Simulation summary

Formula	Symmetry	Method	Remark	Result	experimental value
AlV7N2	Fm-3m, No. 225	PBEsol	-	mean atomic volume 11.8 A^3/atom	-
MgB2SiN4	I-42m	RPA@r2SCAN	-	heat of formation -0.86 eV atom⁻¹	-
L12 Pt3Fe	Pm-3m, No. 221	PBEsol	not the ground state	DOS within ~0.2 eV of EF 1.173 states/eV per atom; average electron speed at the Fermi level 3.060 10⁵ m/s; spin polarization P close to the Fermi level -41.19 %; largest local spin magnetic moment μ_spin 3.164 μB	ordered moment = 3.3 μB (for Fe, neutron diffraction)
MoCl6	P-31m, No. 162	r2SCAN+D3(BJ)	-	electron band mass 1.02 m_e	-